First-principles data

compound, symmetry, system, functional, remark, volume per atom [Å^3/atom], measured
Ge₄TeSe₃, R3m, +3.6% strain applied along the [0001] axis, PET-MAD-S 1.6 (machine-learned potential), doubtful: it relaxed to a cell whose proportions differ from the given one's by over 8%, 25.8, -
In₂AlAs₃, I4̄m2, -2% strain applied along the [110] axis, MACE-MPA-0 (machine-learned potential), -, 27.3, -
Ca₂HfRuO₆, I4/m, -, MACE-MPA-0 (machine-learned potential), -, 12.5, -
orthorhombic-I HfO2, Pbca, -, GGA-PBEsol, -, 11.3, volume 11.04 Å³/atom (diffraction)
GaNbGe₂, P6₃mc, -, GGA-PBE, -, 19.7, -
Ba₃Sn₂TiO₉, P4/mmm, -, r²SCAN, -, 13.7, -
gold monoselenide, P6₃/mmc, -, PBE+D3(BJ), -, 20.9, volume 19.81 Å³/atom (diffraction)
cassiterite (stannic oxide), -, +1.2% biaxial strain parallel to (110), SevenNet-l3i5 (machine-learned potential), -, 12.9, unstrained SnO2 (P42/mnm): volume 11.92 Å³/atom (diffraction)
NaAgSe, P4/nmm, -, MACE-MPA-0 (machine-learned potential), -, 22.3, -
NiCu, Cmmm, -, DFT-LDA, -, 10.5, -
AgInB₄C₄, P2/m, -, PET-MAD-S 1.6 (machine-learned potential), -, 10.8, -
Ni₂Pt₂GeSi₃, Pm, -1.6% strain applied along the [010] axis, MACE-MPA-0 (machine-learned potential), -, 14.2, -
kesterite-type copper zinc tin sulfide, -, -, PBE+D3(BJ), -, 19.8, "volume 20.02 Å³/atom (293 K, diffraction)"
Heusler TiFe₂Sn, Fm3̄m, -1% biaxial strain parallel to (001), LAK, -, 13.8, unstrained TiFe2Sn (Fm-3m): volume 14.01 Å³/atom (diffraction)
wurtzite SiGe, -, -, GGA-PBEsol, -, 21.4, -
manganese(II) telluride, P6₃/mmc, -, SevenNet-0 (machine-learned potential), doubtful: it relaxed to a cell whose proportions differ from the given one's by over 8%, 22.9, MnTe (Fm-3m): volume 26.73 Å³/atom (diffraction)
tetragonal zircon bismuth orthovanadate, -, -2.4% strain applied along the [110] axis, DFT-LDA, -, 14.0, unstrained BiVO4 (I41/amd): volume 14.63 Å³/atom (diffraction)
Hf₅Zr₂N₇, C2/m, -, GGA-PBE, -, 11.9, -
ZrTiSi₂, Pmn2₁, P = 7.5 GPa, GGA-PBE, -, 15.6, -
boron nitride, Fmm2, -1% strain applied along the [010] axis, vdW-DF-cx, -, 8.6, unstrained BN (F-43m): volume 5.91 Å³/atom (diffraction)
B27 iron monoboride, -, ferromagnetic (010) planes stacked antiferromagnetically, DFT-LDA, -, 7.5, "FeB (Pnma): volume 8.23 Å³/atom (300 K, diffraction)"
Cd₃SSeTe, P3m1, -2% biaxial strain parallel to (112̄0), Stillinger-Weber (force field), -, 27.9, -
PbSi₅C₆, P3m1, -, PET-MAD-S 1.6 (machine-learned potential), -, 11.6, -
InB₅P₂Sb₄, P3m1, -, r²SCAN, -, 18.2, -
Ge₃Si₃N₈, Cc, +1% biaxial strain parallel to (100), PET-OMAD-S (machine-learned potential), -, 11.6, -
Ti, Fm-3m, -, DFT-LDA, -, 16.1, Ti (P63/mmc): volume 17.66 Å³/atom (diffraction)
MoPtNi, Imm2, -1% strain applied along the [001] axis, GGA-PBEsol, -, 13.4, -
lead zirconate titanate 50/50, P4/mmm, P = 2.5 GPa, GGA-PBEsol, -, 13.0, -
KBiZr₂O₆, P4/mmm, -, MACE-MPA-0 (machine-learned potential), -, 14.6, -
Ba₃PbNb₂O₉, P6₃/mmc, -, PET-OMAD-S (machine-learned potential), -, 16.5, -
Li2Zn2AlSb, R3m, -, DFT-LDA, -, 17.6, -
TiRu₃O₈, Immm, -, PET-OMat-S (machine-learned potential), -, 10.7, -